{"compound": "trigonal BiB2O4F", "space_group": "P32", "method": "r2SCAN", "per-atom electron population of the occupied Bi(6s) states": 1.8, "occupied Bi 6s band center relative to the valence band maximum [eV]": -7.75, "per-atom electron population of the occupied Bi(6p) states": 1.2, "occupied Bi 6p band center relative to the valence band maximum [eV]": -3.57, "per-atom electron population of the occupied B(2p) states": 1.0, "occupied B 2p band center relative to the valence band maximum [eV]": -5.59}
{"compound": "orthorhombic Ba2HoCu4O8", "space_group": "Cmmm", "method": "r2SCAN", "Fermi-level density of states [per eV per atom]": 0.15}
{"compound": "rhombohedral BaSrCuZn", "space_group": "R3m", "method": "r²SCAN+rVV10", "absorption cross section per unit volume of a small sphere in water from 400 to 700 nm [μm²/μm³]": 49, "absorption cross section per unit volume of a small sphere in water from 700 to 1350 nm [μm²/μm³]": 5.9}
{"compound": "monoclinic C9H5AsS2", "space_group": "P21/c", "method": "r²SCAN+rVV10", "calculated bandgap energy [eV]": 1.76}
{"compound": "tetragonal RuCuGa2", "space_group": "P4/mmm", "method": "r2SCAN", "mean Ru Bader volume [Å³]": 16.6, "mean Cu Bader volume [Å³]": 12.5, "mean Ga Bader volume [Å³]": 12.2}
{"compound": "orthorhombic Rh2GeAs", "space_group": "Pmc21", "method": "r2SCAN", "Rh 4d PDOS at E_F (states/eV/Rh atom)": 0.18, "Ge 4s PDOS at E_F (states/eV/Ge atom)": 0.022, "Ge 4p PDOS at E_F (states/eV/Ge atom)": 0.097, "As 4s PDOS at E_F (states/eV/As atom)": 0.024, "As 4p PDOS at E_F (states/eV/As atom)": 0.13}
{"compound": "Sc2TiNbGe2", "space_group": "P-4m2", "method": "r2SCAN", "saturation magnetization [T]": 0.053, "degree of spin polarisation at the Fermi energy [%]": 33}
{"compound": "monoclinic Y4CoIr", "space_group": "C2/c", "method": "r2SCAN", "volume per atom [Å³ per atom]": 24.9}
{"compound": "monoclinic C10H12I4N2Pb", "space_group": "P21/c", "method": "r²SCAN+rVV10", "nearest-neighbour bond length d(N–H) [Å]": 1.03, "nearest-neighbour bond length d(H–C) [Å]": 1.08, "minimum C–C interatomic distance [Å]": 1.37, "nearest-neighbour bond length d(H–I) [Å]": 2.44, "nearest-neighbour bond length d(Pb–I) [Å]": 3.19}
{"compound": "cubic MoMnIrGe", "space_group": "F-43m", "method": "r²SCAN+SOC", "total spin magnetisation (μ₀M_spin) [T]": 0.43}
{"compound": "cubic Ni3Al4", "space_group": "Ia-3d", "method": "r2SCAN", "average Bader charge of Ni [e]": -2.39, "average Bader charge of Al [e]": 1.79}
{"compound": "tetragonal MoNi6Cu", "space_group": "P4/mmm", "method": "r2SCAN", "imaginary part of the interband dielectric function at 3 eV": 16, "imaginary part of the interband dielectric function at 5 eV": 6.2}
{"compound": "Y2CoAs", "space_group": "Amm2", "method": "r2SCAN", "net magnetization [μ_B/atom]": 0.00}
{"compound": "hexagonal CsLi(NH2)2", "space_group": "P6222", "method": "r2SCAN", "electron effective mass m* [m₀]": 0.48}
{"compound": "tetragonal KHgAsO4", "space_group": "I-4", "method": "r2SCAN", "per-atom electron population of the occupied K(3p) states": 6.0, "occupied K 3p band center relative to the valence band maximum [eV]": -11.07, "per-atom electron population of the occupied Hg(5d) states": 9.9, "occupied Hg 5d band center relative to the valence band maximum [eV]": -4.46, "per-atom electron population of the occupied As(4s) states": 0.5, "occupied As 4s band center relative to the valence band maximum [eV]": -8.11}
{"compound": "orthorhombic Ba2CaInTe5", "space_group": "Cmc21", "method": "r²SCAN+rVV10", "per-atom electron population of the occupied Ba(5p) states": 6.0, "occupied Ba 5p band center relative to the Fermi level [eV]": -12.60, "per-atom electron population of the occupied In(5s) states": 1.1, "occupied In 5s band center relative to the Fermi level [eV]": -5.71, "per-atom electron population of the occupied In(5p) states": 1.8, "per-atom electron population of the occupied Te(5s) states": 1.8}
{"compound": "YZn5", "space_group": "P6/mmm", "method": "r2SCAN", "volume per atom [Å³ per atom]": 17.1, "measured": "volume 17.00 Å³/atom (diffraction)"}
{"compound": "PdCu4Zn", "space_group": "C2/m", "method": "r2SCAN", "absolute value of the nuclear quadrupole coupling constant of zinc [MHz]": 6.96, "highest Zn NQR frequency [MHz]": 2.02}
{"compound": "orthorhombic YCoRh", "space_group": "Imma", "method": "r2SCAN", "yttrium site moment [μ_B]": -0.15, "cobalt site moment [μ_B]": 1.87, "rhodium site moment [μ_B]": 0.36}
{"compound": "CrMnSb2", "space_group": "P-3m1", "method": "r2SCAN", "single-crystal elastic constant C11 [GPa]": 108, "single-crystal elastic constant C12 [GPa]": 51.4, "single-crystal elastic constant C13 [GPa]": 44.1, "single-crystal elastic constant C33 [GPa]": 101, "single-crystal elastic constant C44 [GPa]": 52.9, "single-crystal elastic constant C14 [GPa]": -3.2}
{"compound": "monoclinic SrPd2S4", "space_group": "P21/m", "method": "r²SCAN shifted to the HSE06 gap", "refractive index in the long-wavelength limit": 2.95, "high-frequency dielectric constant ε_∞": 8.69, "589 nm refractive index": 3.73, "Δn (long-wavelength limit)": 0.100, "optical anisotropy Δn (589 nm)": 0.269, "energy at which direct absorption first reaches 1 per micrometre [eV]": 2.06}
{"compound": "tetragonal Ti4Rh5Al", "space_group": "P4/mmm", "method": "r2SCAN", "real relative permittivity (n² − k²) at 633 nm": 1.4, "imaginary part of the dielectric function at 633 nm": 20}
{"compound": "monoclinic Li4CrVO6", "space_group": "C2", "method": "HSE06", "size of the largest magnetic moment inside any chromium atomic sphere [μ_B]": 2.41}
{"compound": "triclinic Na2Cr2O7", "space_group": "P-1", "method": "r2SCAN", "formation energy per atom [eV/atom]": -1.96}
{"compound": "monoclinic BaSr(SO3)2", "space_group": "C2/c", "method": "r²SCAN+SOC", "spin-orbit-induced spin splitting in the valence band [meV]": 0.00, "spin-splitting coefficient α_VB [eV Å]": 0.00, "SOC-induced conduction-band spin splitting [meV]": 0.00, "CB spin-splitting coefficient α [eV Å]": 0.00}
{"compound": "orthorhombic TlCdGaF6", "space_group": "Imma", "method": "r2SCAN", "formation energy per atom [eV/atom]": -2.56}
{"compound": "Ag3CuS2", "space_group": "R-3m", "method": "r²SCAN+rVV10", "mean Ag Bader volume [Å³]": 25.1, "mean Cu Bader volume [Å³]": 20.9, "mean S Bader volume [Å³]": 23.1}
{"compound": "V6CrFe", "space_group": "Cmmm", "method": "r2SCAN", "volume per atom [Å³ per atom]": 12.7}
{"compound": "Na3WF7", "space_group": "Cm", "method": "r²SCAN+U shifted to the HSE06 gap", "n(589 nm) at 13° from the a axis": 1.48, "refractive index along the b axis at 589 nm": 1.49, "principal index of refraction at λ = 589 nm with vibration direction 47° from c": 1.49}
{"compound": "tetragonal Sc2Hf2Sn2N", "space_group": "I4/mmm", "method": "r2SCAN", "incompressibility [GPa]": 107}
{"compound": "trigonal La2N", "space_group": "P-3m1", "method": "r²SCAN+rVV10", "Drude plasma frequency [eV]": 2.43, "r.m.s. Fermi speed [×10⁵ m/s]": 2.71, "electrical resistivity times electron MFP [×10⁻¹⁶ Ω m²]": 23.9, "smallest principal plasma frequency [eV]": 2.02, "highest plasma frequency ω_p in any direction [eV]": 2.61, "ρ × λ (best axis) [×10⁻¹⁶ Ω m²]": 20.8}
{"compound": "triclinic RuAs3", "space_group": "P-1", "method": "r2SCAN", "electron effective mass m* [m₀]": 0.47}